First-principles data

[PBEsol] orthorhombic ZrTi5 (Cmmm, orthorhombic): volume = 17.5 Å³/atom
[HSE06+BSE] tetragonal CaSO4 (I41/amd, tetragonal): E_B of the lowest-lying direct exciton = 1.264 eV, refractive index n at 589 nm with electron-hole interaction = 1.721; vs experimental value: CaSO4 (anhydrite, Cmcm): refractive index = 1.57
[PET-OMat-S (machine-learned potential)] monoclinic Ba3SrCd2S6 (Cm, monoclinic): formation energy from the elements = -1.53 eV/atom
[PBEsol] KLiMgTe2 (P3m1) (remark: without LO-TO splitting): highest Γ-point phonon frequency = 311 cm^-1
[PET-MAD-S 1.6 (machine-learned potential)] trigonal ScInGaN3 (P3m1, trigonal) (remark: without LO-TO splitting): highest Γ-point phonon frequency = 649 cm^-1
[PET-MAD-S 1.6 (machine-learned potential)] Sc2CuIn (P4/mmm): frequency of the lowest Γ-point optical mode (negative values denote imaginary frequencies) = 104.7 cm^-1
[PBEsol] orthorhombic Nb2Ti2CN2 (Imm2, orthorhombic), constrained to the Nb2Mo2CN2 lattice: near-Fermi-level density of states (DOS, window half-width ≈ 0.2 eV) = 0.480 states/eV per atom
[HSE06] Cu3Ti-type Cu3Sn: volume = 14.4 Å³/atom; vs experimental value: volume = 14.05 Å³/atom (diffraction)
[r2SCAN] hexagonal BaSr5O6 (P-62m, hexagonal): relative permittivity ε_r (electronic contribution, averaged over directions) = 3.735, directionally averaged long-wavelength refractive index = 1.933, optical anisotropy Δn (n_e − n_o) = 0.034
[LDA] cubic CdRhNiPb (F-43m, cubic) (remark: without LO-TO splitting): highest Γ-point phonon frequency = 171 cm^-1
[SevenNet-l3i5 (machine-learned potential)] tetragonal ZrCo2BSi (I4mm, tetragonal): volume = 11.9 Å³/atom
[LDA] rhombohedral Mn4SSeTe2 (R3m, rhombohedral) (remark: doubtful: it includes the strain energy of another functional's geometry): formation energy from the elements = 0.20 eV/atom
[r2SCAN] Sn3Pb3Si2 (P3m1), +0.5% biaxial strain in the (0001) plane: a-axis lattice constant = 4.544 Å, c-axis lattice parameter = 14.99 Å, mass density = 6.404 g/cc, ⟨d_NN⟩ = 2.712 Å, shortest Si–X distance (X in the first shell) = 2.388 Å, longest center-to-vertex distance in the Si coordination polyhedron = 2.388 Å
[PET-OMat-S (machine-learned potential)] trigonal Zr4Sn2CN (P-3m1, trigonal): isotropic shear modulus μ (Hill approximation) = 70.65 GPa, Young's modulus (Voigt–Reuss–Hill average) = 179.3 GPa, elastic stiffness coefficient c11 = 208.3 GPa, elastic stiffness coefficient c12 = 88.95 GPa, elastic stiffness coefficient c13 = 83.72 GPa, elastic stiffness coefficient c33 = 234.4 GPa
[PBEsol] tetragonal Cs2NbOCl5 (I4mm, tetragonal): formation energy from the elements = -1.93 eV/atom
[MS0] rhombohedral HgGa4P4Se (R3m, rhombohedral), (0001)-plane biaxial strain: +1.5% (remark: doubtful: the differences between the cells may be largely numerical noise or rounding): theoretical bandgap energy = 1.14 eV
[r2SCANh] monoclinic CaSi2O5 (C2/c, monoclinic), constrained to the CaGe2O5 lattice: theoretical bandgap energy = 5.36 eV
[HSE06] hexagonal TiS (P63/mmc, hexagonal), (10-10)-plane biaxial strain: -2.4% (remark: doubtful: the average over energy may be far from the value at the Fermi level itself, and can even change the other way): near-Fermi-level density of states (DOS, window half-width ≈ 0.2 eV) = 0.316 states/eV per atom
[PBEsol] rhombohedral Na3TaSSe3 (R3m, rhombohedral) (remark: without LO-TO splitting): highest Γ-point phonon frequency = 419 cm^-1
[PET-OMAD-S (machine-learned potential)] scheelite-type ScVO4, (110)-plane biaxial strain: -2%: volume = 10.1 Å³/atom; vs experimental value: unstrained ScVO4 (I41/amd): volume = 11.72 Å³/atom (diffraction)
[PET-OMat-S (machine-learned potential)] tetragonal MnSi2 (I4/mcm, tetragonal): frequency of the lowest Γ-point optical mode (negative values denote imaginary frequencies) = 197.4 cm^-1
[PBEsol] orthorhombic AgAuCuSbTe4 (P222, orthorhombic): a-axis lattice constant = 5.861 Å, lattice constant b = 5.895 Å, c-axis lattice parameter = 5.956 Å, mass density = 8.074 g/cc, ⟨d_NN⟩ = 2.720 Å
[EAM (force field)] tetragonal Co2PdPt5 (I4/mmm, tetragonal), -1.2% uniaxial deformation along [001]: uniaxial stress (tension positive) = -1.772 GPa
[r2SCAN] tetragonal AgAuAl2Se4 (I-4, tetragonal): direction-averaged hole mass m_h (harmonic mean) = 0.422 m0
[HSEsol] monoclinic Na2TeBr4I2 (C2/m, monoclinic): theoretical direct band gap = 2.614 eV
[SevenNet-l3i5 (machine-learned potential)] trigonal SrLaPt2Sb2 (P-3m1, trigonal): frequency of the lowest Γ-point optical mode (negative values denote imaginary frequencies) = 39.21 cm^-1
[r2SCAN] cubic ZrCoNi4 (F-43m, cubic), P = 2.5 GPa: a-axis lattice constant = 6.644 Å, mass density = 8.719 g/cc, ⟨d_NN⟩ = 2.470 Å, mean bond length between the Co site and its 16 nearest neighbours = 2.783 Å
[BEEF-vdW] cubic Y3InO (Pm-3m, cubic), constrained to the Y3AlO lattice: near-Fermi-level density of states (DOS, window half-width ≈ 0.2 eV) = 0.584 states/eV per atom
[PBEsol] rhombohedral KPO3 (R3m, rhombohedral) (remark: without LO-TO splitting): highest Γ-point phonon frequency = 1241 cm^-1
[DD-r2SCANH] monoclinic CdN6 (C2, monoclinic), P = 5 GPa: theoretical direct band gap = 3.836 eV
[PBE0@PBE] rhombohedral Ba2AsCl (R-3m, rhombohedral): theoretical direct band gap = 2.419 eV
[HSEsol] tetragonal MgPt5P (P4/mmm, tetragonal) (remark: without LO-TO splitting): highest Γ-point phonon frequency = 355 cm^-1